RbNaCu2H4 (F-43m)
functional: r2SCAN-L
volume: 13.4 Å³/atom

GaAl2As3 (P3m1)
functional: HSE06 hybrid DFT
volume: 22.9 Å³/atom

TaNbInSi (P-3m1)
functional: MACE-MPA-0 (machine-learned potential)
volume: 19.1 Å³/atom

Sr8InN4 (R-3m)
functional: r2SCAN meta-GGA
volume: 31.3 Å³/atom

TiPdNiGa (F-43m)
functional: MS-B86bl
volume: 13.8 Å³/atom

Ta2HfSiC4 (P3m1)
functional: HSE06 hybrid DFT
volume: 13.5 Å³/atom

Fe3Co4Ge (P4/mmm)
functional: DFT (PBEsol)
volume: 11.1 Å³/atom

LiSb3O8 (P2_1/c)
functional: r2SCAN meta-GGA
volume: 11.1 Å³/atom

SrCaGe4O10 (P1)
functional: r2SCAN meta-GGA
volume: 11.8 Å³/atom

HfAuGeSi (P4/nmm)
functional: OFR2
volume: 17.0 Å³/atom

Ca2SnO4 (I4/mmm), 16 GPa
functional: PET-MAD-S 1.6 (machine-learned potential)
volume: 12.5 Å³/atom
measured: Ca2SnO4 (Pbam) at ambient pressure: volume = 13.02 Å³/atom (diffraction)

SrO6Br2 (C2/c)
functional: DFT (PBEsol)
volume: 16.1 Å³/atom

CrCu4 (I4/m)
functional: SevenNet-l3i5 (machine-learned potential)
volume: 12.3 Å³/atom

Sn3Pb3STe5 (Cm)
functional: r2SCAN meta-GGA
volume: 33.0 Å³/atom

TiP-type HfAs
functional: PET-OMat-S (machine-learned potential)
volume: 20.0 Å³/atom

rocksalt UBi
functional: HSE06 hybrid DFT
volume: 34.7 Å³/atom
measured: volume = 32.22 Å³/atom (diffraction)